Calculated properties

Experiment gives MoO3 (Pnma) a formation enthalpy of -745.3 kJ/mol (298 K, Kubaschewski thermochemical tables). When MoO<sub>3</sub> [Cmcm, orthorhombic] (no spin) is calculated with HSE06 hybrid DFT, the energy of formation is -1.88 eV/atom.

When In<sub>4</sub>RaSe<sub>7</sub> [Pmn2<sub>1</sub>, orthorhombic] is calculated with r2SCAN meta-GGA, the energy of formation is -1.00 eV/atom.

When Pt<sub>3</sub>ZnCu<sub>4</sub>O<sub>8</sub> [C2/m, monoclinic] is calculated with r2SCAN+U, the energy of formation is -0.83 eV/atom.

When Hg<sub>2</sub>Si<sub>3</sub>S<sub>8</sub> [P-4, tetragonal] is calculated with r2SCAN+rVV10, the energy of formation is -0.57 eV/atom.

We ran r2SCAN+U on V<sub>3</sub>Ni<sub>2</sub>CuCa<sub>2</sub>O<sub>12</sub> [Iba2, orthorhombic] and found that its energy of formation is -2.31 eV/atom.

When Ni3PdPt2O9 [P-3] is calculated with r2SCAN+U, the energy of formation is -0.90 eV/atom.

When OsRuReB<sub>6</sub> [Ama2, orthorhombic] is calculated with HSE06 hybrid DFT, the energy of formation is -0.40 eV/atom.

We ran r2SCAN+rVV10 on CuLi<sub>3</sub>O<sub>2</sub>F<sub>2</sub> [C2/m, monoclinic] and found that its energy of formation is -2.23 eV/atom.

We ran r2SCAN+rVV10 on NbAgCs<sub>2</sub>Te<sub>4</sub> [P-1, triclinic] and found that its energy of formation is -0.79 eV/atom.

When PtV<sub>2</sub>Ti [P4<sub>2</sub>/mmc, tetragonal] is calculated with r2SCAN meta-GGA, the energy of formation is -0.56 eV/atom.

When GaO [Pnnm] is calculated with r2SCAN meta-GGA, the energy of formation is -1.73 eV/atom.

In experiments on La2Se3O9 (Pnma), the formation enthalpy is -2852.2 kJ/mol (powder, 298.15 K, anhydrous crystalline, solution calorimetry). When La<sub>2</sub>Se<sub>3</sub>O<sub>9</sub> [Cc, monoclinic] is calculated with r2SCAN meta-GGA, the energy of formation is -2.03 eV/atom.